Simulation summary

Within PBEsol, Ga2NP (R3m, no. 160) (+2% uniaxial strain along [1-100]) is found to have a lattice parameter c of 17.44 Å, a ρ of 4.879 g/cm3, an average nearest-neighbor distance of 2.064 Å, a shortest bond length from P to its first coordination sphere of 2.258 Å, a longest center-to-vertex distance in the P coordination polyhedron of 2.345 Å and a mean transverse normal strain of -0.526 %.
Within r²SCAN, Na3HF2 (P-3m1) is found to have an E_form of -2.06 eV/atom.
Ti2ZrNbN4 (Pmm2, no. 25) was studied in HSE12+SOC, where its calculated energy band gap equals 0.00 eV.
tetragonal SiS2 (I-42d) (-0.8% biaxial strain in the (100) plane) was studied in HSE06, where its calculated minimum direct band gap equals 4.279 eV.
Zr2HfYN (P4/mmm, no. 123) was studied in optB88-vdW (remark: doubtful: it includes the strain energy of another functional's geometry), where its E_form equals -0.68 eV/atom.
Within HSE06, paraelectric barium aluminum oxide (+1.5% uniaxial strain along [1-100]) is found to have an a of 5.259 Å, a lattice parameter c of 8.869 Å, a ρ of 4.034 g/cm3, an average nearest-neighbor distance of 1.909 Å, a shortest bond length from Ba to its first coordination sphere of 2.888 Å and a longest center-to-vertex distance in the Ba coordination polyhedron of 3.055 Å. In experiments on unstrained BaAl2O4 (P63), the density is 3.99 g/cm³. In experiments on unstrained BaAl2O4 (P6322), a = 5.224, c = 8.795 Å.
Within QSGW, delafossite silver gallate (R-3m, no. 166) (-1% uniaxial strain along [11-20]) is found to have a calculated minimum direct band gap of 4.305 eV. Experiment gives unstrained AgGaO2 (Pna21) a band gap of 2.2 eV (powder).
PtCuPd4Fe2 (Cmmm, no. 65) (at 16 GPa) was studied in v2-sregTM, where its magnetization M equals 0.95 μB/atom.
Within r²SCAN, MnO (P63mc) (on the lattice of CdO) is found to have a maximum local spin moment of 4.394 Bohr magnetons. In the lab, MnO (Fm-3m) shows an ordered moment of 4.61 μB (for Mn, at 2 K, by neutron diffraction, on a powder).
Within PET-MAD-S 1.6+D3(BJ) (machine-learned potential), K5AuI4 (I4/mmm) is found to have a V/N of 41.5 A^3/atom.
Within PBEsol, Sn2Zn4CdMg5 (I4/mmm, no. 139) (+2.4% biaxial strain in the (001) plane) is found to have a density of states within about 0.4 eV of the Fermi energy of 0.353 states/eV per atom, a strain energy of 4.337 meV atom⁻¹ and a ⟨σ∥⟩ (tension positive) of 1.637 GPa.
BaSrAsI (R3m) was studied in r²SCAN, where its V/N equals 39.1 A^3/atom.
Within r²SCAN, Ta6O (C2/m) (+1.2% biaxial strain in the (001) plane) is found to have a V/N of 16.5 A^3/atom.
Within PBEsol, ZrCa6Se8 (Fm-3m, no. 225) (+2.4% biaxial strain in the (111) plane, other dimensions held) is found to have a lowest ω_opt(Γ) (< 0 if imaginary) of 71.90 cm^-1, a mean high-frequency relative permittivity of 6.037, a zero-frequency electronic refractive index (directional average) of 2.457 and a linear birefringence (e-ray index minus o-ray index) of 0.000.
AlGa7As7P (R3m, no. 160) was studied in SCAN+rVV10, where its calculated energy band gap equals 0.91 eV.
Within RPA@r2SCAN, GaAlRu2 (P4/mmm, no. 123) is found to have an E_form of -0.48 eV/atom.